Calculated properties

crystal; space group; functional; volume [Å³ per atom]; lab value
Ba2Ni2Si3Ge; Pm, #6; r²SCAN; 21; -
caesium lead bromide; Cmcm, #63; r²SCAN; 39; CsPbBr3 (Pnma): volume = 39.83 Å³/atom (diffraction)
SnSi5N8; Pm, #6; MACE-MPA-0 (machine-learned potential); 11; -
lanthanum(III) iodide; Cmcm, #63; MACE-MPA-0+D3(BJ) (machine-learned potential); 38; -
Hf3Ta3Ir10; P2/m; PBEsol; 16; -
Ni3CuAl2; Cmmm, #65; PBEsol; 11; -
strontium dioxide; Cmcm, #63; HSE06; 17; SrO2 (I4/mmm): volume = 13.76 Å³/atom (diffraction)
Zn2CdInGa2; P4mm, #99; PBEsol; 19; -
Li4Ba4BiSb3; I4mm, #107; SevenNet-0 (machine-learned potential); 31; -
CuHg2AlTe3Se; Pc, #7; r²SCAN; 30; -
calcium difluoride; P42/mnm, #136; r²SCAN; 16; CaF2 (Fm-3m): volume = 13.59 Å³/atom (diffraction)
matlockite-type bismuth(III) oxychloride; -; LDA; 18; volume = 18.49 Å³/atom (293 K, diffraction)
LaYNi2Ge4; Amm2, #38; r²SCAN; 18; -
CaSiO3; Cmcm; B3LYP; 10; CaSiO3 (P-1): volume = 13.36 Å³/atom (diffraction)
RbKZnGe; Amm2, #38; PBEsol; 32; -
Al4GaN3As2; P1; PET-OMat-S+D3(BJ) (machine-learned potential); 14; -